Simulation summary

Q: What does MS2 give for Mo2S3Se (P3m1, no. 156)?
A: The calculated widest gap near the Fermi level is 0.783 eV and the calculated gap between filled and empty levels is 0.783 eV.
As measured, Mo2S3Se (alloy, P63/mmc) has an optical gap of 1.79 eV (1 layer, photoluminescence).

Task: estimate the r2SCAN+D3(BJ) result for SiO2 (Ima2, no. 46).
Answer: calculated widest gap near the Fermi level 6.335 eV and calculated gap between filled and empty levels 6.335 eV
Experiment gives SiO2 (phase not stated) a band gap of 9.0 eV (300 K).

Q: What does PBE give for the point defect Hf_{La} in rhombohedral perovskite LaAlO3 (1 in every 8 substituted)?
A: The calculated widest gap near the Fermi level is 4.090 eV and the calculated gap between filled and empty levels is 0.000 eV.
In the lab, undoped LaAlO3 (R-3c) shows a band gap of 5.6 eV (single crystal, optical measurement).

Task: estimate the PBE+D3 result for the point defect C_{N} (next to 3 Al and 1 Ga) in Ga2AlN3 (P3m1, no. 156) (1 in every 12 substituted) (remark: doubtful: the moment doesn't fit the electron count, so bands are partly filled on this k-mesh).
Answer: calculated widest gap near the Fermi level 1.803 eV and calculated gap between filled and empty levels 0.000 eV
Measurements on Ga2AlN3 (alloy, P63mc) find a band gap of 4.09 eV (film, photoluminescence peak).

Task: estimate the optB88-vdW result for SnSi5Ge6 (Cm, no. 8).
Answer: calculated widest gap near the Fermi level 0.325 eV and calculated gap between filled and empty levels 0.325 eV

Task: estimate the HSE03 result for the point defect N_{O} (next to 1 Ti) in Ba2ZrTiO6 (P4mm, no. 99) (1 in every 24 substituted).
Answer: calculated widest gap near the Fermi level 2.337 eV, calculated gap between filled and empty levels 0.000 eV, net spin moment of the cell 1 μB and largest spin moment on one atom 0.625 μB
In experiments on undoped Ba2ZrTiO6 (alloy, Pm-3m), the band gap is 3.3 eV (diffuse reflectance).

Q: What does HSE06 give for rhombohedral BaTiO3 (R3m, no. 160)?
A: The calculated widest gap near the Fermi level is 3.742 eV and the calculated gap between filled and empty levels is 3.742 eV.
Experiment gives BaTiO3 (perovskite) a band gap of 3.2 eV (approximate, undoped).

Task: estimate the r2SCAN result for CdIn2Se4 (P-42m, no. 111).
Answer: calculated widest gap near the Fermi level 1.399 eV and calculated gap between filled and empty levels 1.399 eV
Measurements on it find a band gap of 1.55 eV (photocurrent spectral response in a photoelectrochemical cell).